Lu(OH)2Cl (Pnma): theory against experiment

Volume. Calculations give 11.32 Å³/atom with r2SCAN+D4 and 11.22 Å³/atom with r2SCAN+rVV10. Experiment gives 11.40 Å³/atom (140 K, diffraction).